{"formula": "Ni2ZrY", "sg": "P2_1/m, no. 11", "xc": "r²SCAN", "shear modulus μ [GPa]": 30.1, "modulus of elasticity [GPa]": 82.5, "Poisson's ratio ν": 0.37, "D_calc [g/cm³]": 6.78, "modulus of hydrostatic compression [GPa]": 106, "elastic anisotropy (universal index)": 0.49}
{"formula": "V8MgO20", "sg": "Pm, no. 6", "xc": "r2SCAN+U+rVV10", "shear modulus μ [GPa]": 36.1, "modulus of elasticity [GPa]": 89.6, "Poisson's ratio ν": 0.24, "D_calc [g/cm³]": 3.51, "modulus of hydrostatic compression [GPa]": 47.5, "elastic anisotropy (universal index)": 1.4}
{"formula": "Bi2Pd3S2", "sg": "C2/m, no. 12", "xc": "r²SCAN", "shear modulus μ [GPa]": 14.6, "modulus of elasticity [GPa]": 40.5, "Poisson's ratio ν": 0.39, "D_calc [g/cm³]": 8.92, "modulus of hydrostatic compression [GPa]": 60.0, "elastic anisotropy (universal index)": 0.92}
{"formula": "Zn2Rh4MgSi", "sg": "P4/mmm, no. 123", "xc": "r²SCAN", "shear modulus μ [GPa]": 95.2, "modulus of elasticity [GPa]": 245, "Poisson's ratio ν": 0.29, "D_calc [g/cm³]": 9.28, "modulus of hydrostatic compression [GPa]": 189, "elastic anisotropy (universal index)": 0.07}
{"formula": "W5Ta3", "sg": "Im-3m, no. 229", "xc": "r²SCAN", "shear modulus μ [GPa]": 103, "modulus of elasticity [GPa]": 274, "Poisson's ratio ν": 0.33, "D_calc [g/cm³]": 18.4, "modulus of hydrostatic compression [GPa]": 276, "elastic anisotropy (universal index)": 0.14}
{"formula": "K2Mg(CO3)2", "sg": "R-3m", "measured": "density 2.671 g/cm³ (single crystal), bulk modulus 57 GPa (single crystal, synchrotron single-crystal XRD in a diamond-anvil cell)", "xc": "r²SCAN", "shear modulus μ [GPa]": 27.4, "modulus of elasticity [GPa]": 71.9, "Poisson's ratio ν": 0.31, "D_calc [g/cm³]": 2.80, "modulus of hydrostatic compression [GPa]": 55.2, "elastic anisotropy (universal index)": 5.2}
{"formula": "InCu2Te2S", "sg": "Cc, no. 9", "xc": "r2SCAN+rVV10", "shear modulus μ [GPa]": 18.9, "modulus of elasticity [GPa]": 51.4, "Poisson's ratio ν": 0.36, "D_calc [g/cm³]": 5.92, "modulus of hydrostatic compression [GPa]": 62.0, "elastic anisotropy (universal index)": 0.98}
{"formula": "1T-ZrS2", "measured": "density 3.82 g/cm³ (hexagonal, theoretical density), bulk modulus 32.7 GPa (powder, synchrotron XRD without pressure medium)", "xc": "r2SCAN+rVV10", "shear modulus μ [GPa]": 25.6, "modulus of elasticity [GPa]": 62.6, "Poisson's ratio ν": 0.22, "D_calc [g/cm³]": 3.76, "modulus of hydrostatic compression [GPa]": 29.5, "elastic anisotropy (universal index)": 5.3}
{"formula": "Er5Au2Sb", "sg": "I4/mcm", "xc": "r²SCAN", "shear modulus μ [GPa]": 29.2, "modulus of elasticity [GPa]": 77.3, "Poisson's ratio ν": 0.33, "D_calc [g/cm³]": 11, "modulus of hydrostatic compression [GPa]": 73.9, "elastic anisotropy (universal index)": 0.74}
{"formula": "Zn2NbTi", "sg": "P4/mmm, no. 123", "xc": "r²SCAN", "shear modulus μ [GPa]": 65.7, "modulus of elasticity [GPa]": 169, "Poisson's ratio ν": 0.29, "D_calc [g/cm³]": 7.28, "modulus of hydrostatic compression [GPa]": 134, "elastic anisotropy (universal index)": 1.4}
{"formula": "SrCa14La", "sg": "P4/mmm", "xc": "r²SCAN", "shear modulus μ [GPa]": 8.9, "modulus of elasticity [GPa]": 22.8, "Poisson's ratio ν": 0.29, "D_calc [g/cm³]": 1.87, "modulus of hydrostatic compression [GPa]": 17.7, "elastic anisotropy (universal index)": 3.8}
{"formula": "CrNi9Zn2", "sg": "P4/mmm", "xc": "r²SCAN", "shear modulus μ [GPa]": 93.9, "modulus of elasticity [GPa]": 243, "Poisson's ratio ν": 0.29, "D_calc [g/cm³]": 8.97, "modulus of hydrostatic compression [GPa]": 194, "elastic anisotropy (universal index)": 1.1}
{"formula": "PdSc6P2S3", "sg": "C2/m, no. 12", "xc": "r²SCAN", "shear modulus μ [GPa]": 56.2, "modulus of elasticity [GPa]": 142, "Poisson's ratio ν": 0.26, "D_calc [g/cm³]": 4.01, "modulus of hydrostatic compression [GPa]": 99.6, "elastic anisotropy (universal index)": 0.59}
{"formula": "IrCaSr3O6", "sg": "R-3c, no. 167", "xc": "r²SCAN", "shear modulus μ [GPa]": 58.4, "modulus of elasticity [GPa]": 150, "Poisson's ratio ν": 0.28, "D_calc [g/cm³]": 6.25, "modulus of hydrostatic compression [GPa]": 113, "elastic anisotropy (universal index)": 0.28}
{"formula": "Nb2Mn4O9", "sg": "P-3c1, no. 165", "measured": "density 5.19 g/cm³ (298 K, X-ray density), bulk modulus 145.9 GPa (powder, high-pressure synchrotron XRD)", "xc": "r2SCAN+U", "shear modulus μ [GPa]": 53.6, "modulus of elasticity [GPa]": 144, "Poisson's ratio ν": 0.34, "D_calc [g/cm³]": 5.20, "modulus of hydrostatic compression [GPa]": 154, "elastic anisotropy (universal index)": 0.40}
{"formula": "Sc2Zr2Co2In5", "sg": "P2/m", "xc": "r²SCAN", "shear modulus μ [GPa]": 48.8, "modulus of elasticity [GPa]": 123, "Poisson's ratio ν": 0.26, "D_calc [g/cm³]": 7.16, "modulus of hydrostatic compression [GPa]": 85.6, "elastic anisotropy (universal index)": 0.34}
{"formula": "Ga2PdMgLa", "sg": "Imm2, no. 44", "xc": "r²SCAN", "shear modulus μ [GPa]": 33.3, "modulus of elasticity [GPa]": 87.6, "Poisson's ratio ν": 0.31, "D_calc [g/cm³]": 6.50, "modulus of hydrostatic compression [GPa]": 78.0, "elastic anisotropy (universal index)": 0.28}
{"formula": "Bi4Pd3Zr3", "sg": "I-43d, no. 220", "xc": "r²SCAN", "shear modulus μ [GPa]": 42.6, "modulus of elasticity [GPa]": 113, "Poisson's ratio ν": 0.33, "D_calc [g/cm³]": 10.7, "modulus of hydrostatic compression [GPa]": 110, "elastic anisotropy (universal index)": 0.00}
{"formula": "La6AsP2S3", "sg": "C2/m, no. 12", "xc": "r2SCAN+rVV10", "shear modulus μ [GPa]": 46.6, "modulus of elasticity [GPa]": 117, "Poisson's ratio ν": 0.26, "D_calc [g/cm³]": 5.51, "modulus of hydrostatic compression [GPa]": 80.9, "elastic anisotropy (universal index)": 1.2}
{"formula": "MgGe2", "sg": "R-3m", "xc": "r²SCAN", "shear modulus μ [GPa]": 32.0, "modulus of elasticity [GPa]": 81.4, "Poisson's ratio ν": 0.27, "D_calc [g/cm³]": 4.53, "modulus of hydrostatic compression [GPa]": 59.1, "elastic anisotropy (universal index)": 0.39}
{"formula": "PdRhSrGe2", "sg": "P4/nmm, no. 129", "xc": "r²SCAN", "shear modulus μ [GPa]": 45.3, "modulus of elasticity [GPa]": 118, "Poisson's ratio ν": 0.31, "D_calc [g/cm³]": 7.64, "modulus of hydrostatic compression [GPa]": 102, "elastic anisotropy (universal index)": 0.17}
{"formula": "Y4PdSn3", "sg": "Pmm2", "xc": "r²SCAN", "shear modulus μ [GPa]": 34.5, "modulus of elasticity [GPa]": 89.4, "Poisson's ratio ν": 0.29, "D_calc [g/cm³]": 6.41, "modulus of hydrostatic compression [GPa]": 72.4, "elastic anisotropy (universal index)": 0.99}
{"formula": "InRh2SrGe", "sg": "P4/nmm, no. 129", "xc": "r²SCAN", "shear modulus μ [GPa]": 40.1, "modulus of elasticity [GPa]": 107, "Poisson's ratio ν": 0.34, "D_calc [g/cm³]": 7.94, "modulus of hydrostatic compression [GPa]": 108, "elastic anisotropy (universal index)": 0.17}
{"formula": "ZnPt3Sr2", "sg": "P6_3/mmc, no. 194", "xc": "r²SCAN", "shear modulus μ [GPa]": 40.2, "modulus of elasticity [GPa]": 107, "Poisson's ratio ν": 0.33, "D_calc [g/cm³]": 11.4, "modulus of hydrostatic compression [GPa]": 105, "elastic anisotropy (universal index)": 0.46}